DFT results

crystal  space group  case  method  remark  theoretical energy band gap [eV]  experimental value
Sr2LaAl2Ge4  C2/m  -  SCAN  -  0.0  -
epsilon-Ti2N  P42/mnm  (110) surface, 6.9 Å film  hybrid DFT (HSE06)  -  0.0  -
double perovskite La$_{2}$O$_{6}$PtZn  -  (010) slab, film thickness 5.7 Å  r2SCAN+D3(BJ)  -  0.0  -
Ag$_{2}$MgSSe$_{3}$Si  No. 8  (010) slab, film thickness 16.2 Å  PBEsol+D3(BJ)  -  1.2  -
ordered Mg$_{0.4}$Cd$_{0.4}$Hg$_{0.2}$S  No. 8  (010) slab, film thickness 8.2 Å  hybrid DFT (HSE06)  -  3.0  -
InGa3N2Sb2  Cm  (010) surface, 5.7 Å film  DFT-PBEsol  -  0.6  -
CY$_{3}$  No. 166  (11$\bar{2}$0) slab, film thickness 5.3 Å  hybrid DFT (HSE06)  -  0.0  -
Mg$_{2}$NbPd$_{3}$  No. 123  -  SG4  -  0.0  -
InPd$_{2}$Y$_{2}$  -  film, in (100) orientation,, approximately 8 Å thick, with Cu on the outermost Pd sites  DFT (LDA)  -  0.0  -
CeNaSe$_{2}$  No. 166  -  PBEsol+SOC  -  0.0  -
BiO$_{4}$Ta  No. 8  (010) slab, film thickness 7.9 Å  HISS  -  4.9  bulk BiO4Ta (P-1): band gap 2.77 eV (powder, UV-visible diffuse reflectance)
MoRu$_{3}$  No. 194  -  DFT-PBEsol  -  0.0  -
Hf2ZrCo3  P4/mmm  (110) surface, 8.8 Å film  DFT (r2SCAN)  -  0.0  -
B$_{4}$Mn$_{2}$Mo  No. 71  (100) slab, film thickness 7.5 Å  DFT-PBEsol  -  0.0  -
BiInSe3  Pnma  -  hybrid DFT (HSE06)  -  1.9  BiInSe3 (alloy, R-3m): band gap 0.85 eV (film, optical)
Au$_{2}$PRbSe$_{4}$  No. 23  -  hybrid DFT (HSE06)  -  2.2  -
Ca$_{5}$S$_{6}$Sr  No. 12  (010) slab, film thickness 18.1 Å  HISS  -  3.4  -
Co$_{2}$NiTa  -  film, in (100) orientation,, approximately 9 Å thick, with Ir on the outermost Co sites  HISS  -  0.0  -
ordered Al$_{1.5}$Ga$_{0.5}$GeO$_{5}$  No. 8  -  hybrid DFT (HSE06)  -  5.7  -
SrRh2O6  P-31m  -  hybrid DFT (HSE06)  -  0.0  -
Br$_{6}$ReTl$_{2}$  No. 12  nanosheet, number of layers: 2  SCAN  not the ground state  1.3  -
AlLaMgPd$_{2}$  No. 129  (100) slab, film thickness 6.4 Å  HISS  -  0.0  -
BaCuGa$_{2}$Pd  No. 129  (110) slab, film thickness 6.5 Å  hybrid DFT (HSE06)  -  0.0  -
CrAu8Ag2  P-1  (001) surface, 7.6 Å film  PBEsol+DMFT  not the ground state  0.0  -
LaP$_{2}$Ru$_{2}$  No. 139  (101) slab, film thickness 3.8 Å  DFT-PBEsol  -  0.0  bulk LaP2Ru2 (I4/mmm): band gap 0 eV (a metal, no gap)
CaMg$_{5}$Se$_{6}$  No. 12  -  hybrid DFT (HSE06)  -  3.0  -
AuCu2Zn  I4/mmm  (100) surface, 5.6 Å film  DFT-PBEsol  -  0.0  -
IrZr$_{2}$  No. 140  (101) slab, film thickness 4.3 Å  DFT-PBEsol  -  0.0  bulk IrZr2 (I4/mcm): band gap 0 eV (a metal, no gap)
AuBiSe$_{3}$Sr  No. 11  (010) slab, film thickness 12.2 Å  DFT (r2SCAN)  -  1.4  -
Rh$_{3}$Sn  No. 69  -  MS2  -  0.0  -
AgAuCu$_{12}$Ga$_{2}$  No. 44  -  DFT (r2SCAN)  -  0.0  -
CaMg$_{4}$Pd$_{2}$  No. 136  (001) slab, film thickness 11.0 Å  hybrid DFT (HSE06)  -  0.0  -